DFT-r2SCAN run on MgSO4 [No. 82], -0.5% strain applied along the [001] axis finished: E_strained − E_unstrained = 0.040 meV atom⁻¹, uniaxial stress (tension positive) = -0.079 GPa
PBEsol+DMFT run on V6CN5 [No. 38] finished: largest screened d-shell local moment in the paramagnetic phase = 0.078 μ_B, maximum short-time (τ = 0) d-shell moment = 1.696 μ_B, ratio of the quasiparticle effective mass to the band mass = 1.224
HLE16 run on AuCs5S2Se [No. 123] (remark: doubtful) finished: directionally averaged hole effective mass (harmonic mean) = 8.313 mₑ
vdW-DF-cx run on zhangpeishanite (BaFCl), [001]–[110] shear strain: +3.6% finished: E_strained − E_unstrained = 1.712 meV atom⁻¹, shear stress τ = 0.681 GPa
DFT-r2SCAN run on CoYLa [No. 71], pressurized to 6 GPa finished: cell length a = 3.517 Å, unit-cell edge length b = 6.835 Å, cell length c = 11.59 Å, crystal density = 6.835 g/cm³, mean nearest-neighbour (NN) spacing = 2.606 Å, shortest bond length from Co to its first coordination sphere = 2.517 Å
DFT-HSE06 run on ZnCu2Zr [No. 225] finished: V/N = 14.9 Å³/atom; vs measured: volume 14.75 Å³/atom (diffraction)
r2SCAN+SOC run on MgHg2ZnSe4 [R3m], +2.4% uniaxial strain along [0001], other dimensions held finished: calculated minimum direct energy gap = 0.284 eV
vdW-DF3-opt2 run on HgBaRbSb [No. 216] finished: c44 = 18.28 GPa, Voigt-Reuss-Hill Poisson ratio ν_VRH = 0.241, vL (polycrystal) = 2.698 km/s, polycrystalline shear wave velocity = 1.576 km/s, elastic Debye temperature θD = 156.8 K
DFT-HSE06 run on Al8LaMg3 [No. 156] finished: N(E) within ~0.4 eV of EF = 0.343 states/eV per atom
DFT-r2SCAN run on K3VO4 [I-42m], -2% biaxial strain in the (001) plane finished: static dielectric constant ε0 = 5.4
DFT-r2SCAN run on MgCd4SSe4 [R3m] finished: electron band mass = 0.13 mₑ
DFT-PBEsol run on NbLaCa2O6 [No. 146], +1% (0001) biaxial strain finished: calculated minimum direct energy gap = 3.840 eV